Calculated properties

PBE0@PBE predicts that pyrite-type SnO2 (ε_biax = -2% in the (111) plane) has a calculated band gap of 2.95 eV. In the lab, SnO2 (phase not stated) shows a band gap of 3.5 eV (approximate value, undoped n-type).

r2SCAN predicts that enargite Cu3AsS4 (ε_biax = -1.6% in the (001) plane) has a calculated band gap of 0.31 eV. In the lab, unstrained Cu3AsS4 (Pmn21) shows a band gap of 1.24 eV.

PBEsol gives cubic K2TeCl6 a reciprocal of the direction-averaged inverse hole effective mass of 1.742 m0.

PBEsol gives tetragonal BaCoFeAs2 (I-4m2) a volume of 19.0 A^3/atom.

PET-OMAD-S (machine-learned potential) predicts that trigonal BaSrHgAs2 (P3m1) has an E_f of -0.80 eV per atom.

LDA predicts that rhombohedral ordered AlAs0.5Sb0.5 (R3m) (applied [1-100]–[0001] shear of +1.5%) has a wavenumber of the lowest-lying optical phonon at the Brillouin zone centre (negative if imaginary) of 56.35 cm^-1.

r2SCAN predicts that orthorhombic ordered Ge0.25Si0.75 (Fmm2) (remark: doubtful: it includes the strain energy of another functional's geometry) has an E_f of 0.12 eV per atom.

GFN1-xTB (tight binding) predicts that fluorite-type CoSi2 (+1.2% uniaxial deformation along [111]) has a strain energy of 0.876 meV/atom and a uniaxial normal stress (compression negative) of 1.665 GPa.

r2SCAN gives Ni7Pd (Fm-3m) a magnetization M of 0.70 Bohr magnetons per atom.

r2SCAN gives rhombohedral PbCdSe2 (R-3m) a reciprocal of the direction-averaged inverse hole effective mass of 0.519 m0.

rigid-ion Morse (force field) predicts that SnSiO4 (F-43m) has an isotropic shear modulus μ (Hill approximation) of 23.36 GPa, an isotropic Young's modulus in the Voigt–Reuss–Hill (VRH) scheme of 64.89 GPa, a C11 of 113.3 GPa, a C12 of 89.57 GPa, a C44 of 36.68 GPa and a Poisson's ratio (Hill) of 0.389.

PBE gives Al3PAsSb (P3m1) (at 6 GPa) a wavenumber of the lowest-lying optical phonon at the Brillouin zone centre (negative if imaginary) of 46.66 cm^-1.

PBE predicts that trigonal TiTa (P3m1) (under 6 GPa pressure) has a calculated band gap of 0.00 eV.

PET-OMAD-S (machine-learned potential) gives monoclinic Mg6TeS2Se3 (C2) a wavenumber of the lowest-lying optical phonon at the Brillouin zone centre (negative if imaginary) of 58.84 cm^-1.

PET-OMat-S (machine-learned potential) predicts that hexagonal TiAs (P6_3/mmc) (P63/mmc symmetry prior to optimization) has an isotropic shear modulus μ (Hill approximation) of 68.46 GPa, an isotropic Young's modulus in the Voigt–Reuss–Hill (VRH) scheme of 172.0 GPa, a C11 of 176.6 GPa, a C12 of 74.34 GPa, a C13 of 91.93 GPa and a C33 of 192.2 GPa.

vdW-DF-C09 gives GeBiSbSe4 (I-4m2) an E_f of -0.22 eV per atom.

HSEsol gives rhombohedral Al2O3 (R3m) a calculated lowest direct band-gap energy E_dir of 5.859 eV. Experiment gives Al2O3 (α (sapphire), R-3c) a band gap of 8.8 eV.

PBE predicts that orthorhombic PtPdBr8 (Imm2) has a volume of 28.6 A^3/atom.

r2SCAN gives Zn5C2Te (P-62m) (-3% biaxial strain in the (0001) plane) a volume of 15.6 A^3/atom.

PBEsol gives trigonal Ti2MoN3 (P-3m1) an electronic density of states near the Fermi level (within about 0.2 eV) of 0.506 states/eV per atom.

PBEsol predicts that monoclinic Au2AsPO8 (C2) (ε_biax = +1.5% in the (001) plane) has a calculated band gap of 1.65 eV.

PBE predicts that cubic BP has a volume of 11.7 A^3/atom. When it is measured, the volume is 11.68 Å³/atom (diffraction).

LDA gives fcc Ti (remark: doubtful: it includes the strain energy of another functional's geometry) a ΔE vs. HCP of 52.88 meV/atom.

HSE06@PBE predicts that Zn4SnGeSi2N8 (P1) has a calculated band gap of 3.32 eV.